{"compound": "diplatinum silicide", "space_group": "I4/mmm", "method": "a learned potential, at 300 K with vibrations, on a structure that the potential relaxed and DFT didn't", "volume at room temperature from a machine-learned potential including vibrational effects [Å3/atom]": 15.25, "lab value": "volume 15.49 Å³/atom (diffraction)"}
{"compound": "Be2TeSe", "space_group": "I-42d", "method": "a learned potential, at 300 K with vibrations, on a structure that the potential relaxed and DFT didn't", "volume at room temperature from a machine-learned potential including vibrational effects [Å3/atom]": 19.49}
{"compound": "magnesium aluminate spinel", "method": "a learned potential, at 300 K with vibrations, on a structure that the potential relaxed and DFT didn't", "volume at room temperature from a machine-learned potential including vibrational effects [Å3/atom]": 9.45, "lab value": "volume 9.42 Å³/atom (diffraction)"}